crystal & space group & case & theory & volume [Å³ per atom] & experiment \\
\hline
Ga5C4 & P-1 & - & r2SCAN & 15.5 & - \\
ZrAlMnO5 & Cmc21 & - & r2SCAN+U & 11.8 & - \\
Ti3Rh2 & P4/mmm & - & r2SCAN & 15.1 & - \\
Sc4As2S3 & Immm & - & r2SCAN+rVV10 & 20.9 & - \\
Cu2Bi2Se5 & P-3m1 & - & r2SCAN+rVV10 & 24.8 & - \\
NbIn2O5 & Pbcn & - & r2SCAN & 13.8 & - \\
W9Si & Cmmm & - & r2SCAN & 15.6 & - \\
Cu3InAlBi3 & P-1 & no spin & r2SCAN+rVV10 & 22.1 & - \\
NbWCo4 & F-43m & - & r2SCAN & 12.7 & - \\
SrCaAgF5 & P212121 & - & r2SCAN & 14.2 & - \\
AlPO4 & P-6m2 & - & r2SCAN & 15.1 & AlPO4 (P3221): volume = 12.88 Å³/atom (298 K, diffraction) \\
TiBi2Te5 & P-3 & spin-unpolarized & r2SCAN+rVV10 & 33.8 & - \\